Simulation summary

Calculations on Bi2RuAlO6 (R3, rhombohedral) (on the lattice of Bi2RuFeO6) with DFT (PBEsol) yield an electronic density of states near the Fermi level (within about 0.2 eV) of 0.463 states/eV per atom, a degree of spin polarisation around EF of -92.28 % and a max. atomic spin moment ms of 0.730 μB.
With DFT (PBE), we obtain for Cs2Zn3N2Te (P6/mmm, hexagonal) a formation energy per atom of -0.17 eV/atom.
Calculations on ScInN2 (P3m1, trigonal) with DFT (PBE) (remark: without LO-TO splitting) yield a maximum zone-center phonon frequency (no LO-TO splitting) of 548 1/cm.
Calculations on Zr2TiC (P63/mmc, hexagonal) (+1.6% biaxial strain in the (0001) plane) with DFT (PBEsol) yield a perpendicular strain ε⊥ along the (0001) normal of -1.079 %.
With DFT (LDA), we obtain for PbSi3Ge4 (P3m1) (remark: doubtful: it includes the strain energy of another functional's geometry) a formation energy per atom of 0.16 eV/atom.
Calculations on a two-dimensional (2D) nanosheet of WSTe with PET-OMat-S (machine-learned potential) yield a formation energy per atom of -0.39 eV/atom.
With DFT (PBE), we obtain for Pb3HfTi2O9 (P-3m1) an a of 5.700 Å, a c lattice constant of 7.069 Å, a density of 8.679 g/cm3, an avg. NN distance rNN of 2.107 Å, a d_min(Hf–first shell) of 2.088 Å and a first-shell Hf bond distance (max.) of 2.088 Å.
With vdW-DF-cx, we obtain for a two-dimensional (2D) nanosheet of P an ionization potential of 5.02 eV.
With PET-MAD-S 1.6 (machine-learned potential), we obtain for CoNiB2 (Amm2, orthorhombic) (-1.5% biaxial strain in the (001) plane) a strain energy of 4.503 meV atom⁻¹ and an average in-plane stress (tensile positive) of -6.434 GPa.
Calculations on TiSiO4 (P-6m2) (+0.5% uniaxial strain along [11-20]) with rigid-ion Morse (force field) yield a strain energy of 0.152 meV atom⁻¹ and a uniaxial stress σ (positive in tension) of 0.491 GPa.
With DFT (PBE), we obtain for WMoCo2Al4 (Pmm2, orthorhombic) (+1% biaxial strain in the (001) plane) (remark: not the ground state) an a of 3.544 Å, a cell length b of 3.897 Å, a c lattice constant of 8.152 Å, a density of 7.457 g/cm3, an avg. NN distance rNN of 2.596 Å and a d_min(Co–first shell) of 2.555 Å.
Calculations on Na4Br3Cl (Pm-3m, cubic) (on the lattice of Ag4Br3Cl) with DFT (PBEsol) (remark: without LO-TO splitting) yield a maximum zone-center phonon frequency (no LO-TO splitting) of 216 1/cm.
Calculations on Cd2Ta2O7 (Fd-3m, cubic) (+1.5% biaxial strain in the (001) plane) with DFT (PBEsol) yield an atomic volume of 13.0 A^3/atom. Experimentally, unstrained Cd2Ta2O7 (Fd-3m) has a volume of 12.71 Å³/atom (diffraction).
With r2SCAN+D3(BJ), we obtain for In7GaTe4Se4 (Pm, monoclinic) (+2% uniaxial strain along [100]) a first-shell Ga bond distance (max.) of 2.637 Å and an average strain perpendicular to the loading direction of -0.593 %.
Calculations on RuC2 (Pmmn, orthorhombic) with DFT (PBEsol) (remark: doubtful: it includes the strain energy of another functional's geometry) yield a formation energy per atom of 0.52 eV/atom.
With HSE06@PBE, we obtain for Pb2AlSbO6 (P4/mmm, tetragonal) a calculated bandgap of 2.23 eV.